Computed values

NaHFCl in R3m, (11-20) surface, 6.1 Å film by r²SCAN → electron affinity 1.45 eV
nickel(II) metaphosphate in P-31m, neutral interstitial H, 27-atom host supercell, chemical potentials taken from the elemental phases by r²SCAN (remark: not the ground state; doubtful: it includes the strain energy of another functional's geometry) → formation energy 1.98 eV
Al₄ZnPd in R-3m by PET-MAD-S 1.6 (machine-learned potential) → lowest optical phonon at the zone centre (negative if imaginary) 94.59 cm⁻¹
α-stannous oxide in P4/nmm, free-standing 2D crystal, 2-layer-thick film by LDA → computed smallest direct gap 2.119 eV [measured: bulk SnO (P4/nmm): smallest direct gap 2.5 eV]
In₆TeSSe₄ in Cm, free-standing 2D crystal, 1 monolayer by r²SCAN+D4 → mean electron effective mass 0.21 electron masses
ordered Zn₀.₂₅Cd₀.₇₅S in P-43m by Stillinger-Weber (force field) → energy of mixing from CdS and ZnS in the F-43m structure 16.88 meV/atom
beta-Ge3N4 in P63/m by PET-MAD-S 1.6+D3(BJ) (machine-learned potential) → formation energy -0.24 eV per atom [measured: Ge3N4 (phase not stated): formation enthalpy -15.7 kcal/mol (298 K)]
SnSiO4 in P2, Cl substituting for O (site 2 of 6), 8.33% Cl by GGA-PBEsol → lattice constant a 6.032 Å, lattice constant b 5.374 Å, lattice constant c 8.870 Å, mean distance from the doped site to its 2 nearest neighbours 2.235 Å, change in volume per atom 11.78 %
ordered GaSb₀.₂₅As₀.₇₅ in P-43m by GGA-PBEsol → shear modulus (Hill average) 38.41 GPa, Young's modulus (Hill average) 95.81 GPa, energy of mixing from GaAs and GaSb in the F-43m structure 25.28 meV/atom, Poisson's ratio (Hill average) 0.247, Vickers hardness (empirical estimate) 5.800 GPa, longitudinal speed of sound in a polycrystal 4.608 km/s
(0 0 1)-oriented Li₄PH surface in I4₁/a, 15.1 Å slab by MS2 → computed band gap 1.64 eV
HfTiS4 in Pc by revPBE (remark: doubtful: it includes the strain energy of another functional's geometry) → formation energy -1.26 eV per atom
Si₄Ge₃C in P3m1 by GGA-PBEsol (remark: doubtful: the cell and its end members may not have kept one structure) → energy of mixing from SiC and SiGe in the P63mc structure 327.0 meV/atom
lithium hexafluoroaurate in R-3, Ni on the Au site, site fraction 1/4 by r²SCAN → computed widest gap near the Fermi level 1.757 eV, computed gap between filled and empty levels 0.057 eV
(0001)-oriented dhcp cobalt metal surface, 13.9 Å slab by r²SCAN → work function 5.11 eV [measured: Co (hcp, P63/mmc): work function 5.1 eV ((0001) face, 300 K, photoemission)]
(10-10)-oriented NbSiC₂ surface in P6₃mc, 11.0 Å slab by MACE-MPA-0 (machine-learned potential) → surface energy 1.50 J/m²
(1 0 1)-oriented tetragonal Ba-122 surface, 11.4 Å slab by GGA-PBE (remark: doubtful) → work function 4.09 eV [measured: BaFe2As2 (122-type iron arsenide, I4/mmm): work function 1.8 eV ((001) face, photoemission spectroscopy)]
(10-10)-oriented wurtzite cadmium(II) selenide surface, 11.4 Å slab by HSE06 → computed band gap 2.03 eV [measured: bulk CdSe (P63mc): band gap 1.73 eV (bulk)]
(11-20)-oriented MoWC surface in P3m1, 4.6 Å slab by GGA-PBE (remark: doubtful: it includes the strain energy of another functional's geometry) → surface energy 3.15 J/m²
3R-indium zinc sulfide by r²SCAN+D3(BJ) → lattice constant a 3.874 Å, lattice constant c 36.63 Å [measured: a = 3.85, c = 37.06 Å (triply primitive hexagonal cell)]
TlNa₄Cl₄Br in C2/m by PET-MAD-S 1.6 (machine-learned potential) → volume 24.9 Å³ per atom
β-elemental mercury by GGA-PBE → density of states within about 0.2 eV of the Fermi level 0.259 states/eV per atom, mean Fermi velocity 11.83 10⁵ m/s
O'3-NaNiO2 in C2/m, neutral Ni-on-Na antisite, 36-atom cell by GGA-PBEsol (remark: doubtful) → density of states within about 0.4 eV of the Fermi level 0.397 states/eV per atom, spin polarisation near the Fermi level 53.68 %, net spin moment of the cell 6.194 μB, largest spin moment on one atom 0.854 μB
MoWS₃Te in P3m1, Cl on the S site (site 1 of 3), 16.7% Cl substitution by LDA → computed gap between filled and empty levels 0.000 eV
Ta in Im-3m by GGA-PBE → volume 18.3 Å³ per atom [measured: volume 18.06 Å³/atom (diffraction)]
SiSn in Pmma, (100) surface, 12.4 Å film, hydrogen-capped by HSE06 → electron affinity 3.39 eV
(11-20)-oriented 2H-carborundum surface, H-capped slab of thickness 6.2 Å by r²SCAN → surface energy relative to the bulk and H2 molecules 0.015 J/m²
WMoPb₂O₈ in I-4 by r²SCAN → mean electron effective mass 1.17 electron masses
SnPb2CGe2 in I-4m2 by GGA-PBEsol → volume 26.0 Å³ per atom
WSeTe in P6₃mc, free-standing 2D crystal, 2-layer-thick film by PET-OMAD-S+D3(BJ) (machine-learned potential) → cleavage energy 1.06 J/m²
(11-20)-oriented MoNaO₂ surface in R-3m, 8.5 Å slab by WC (remark: doubtful: it includes the strain energy of another functional's geometry) → surface energy 1.22 J/m²
ordered MoS₀.₂₅Se₁.₇₅ in Cm, free-standing 2D crystal, 1 monolayer by GGA-PBEsol (remark: doubtful) → electron affinity 3.92 eV
B-tantalum(V) oxide in C2/c, N on the O site (site 1 of 3), 5% N substitution by r²SCAN → net spin moment of the cell 1 μB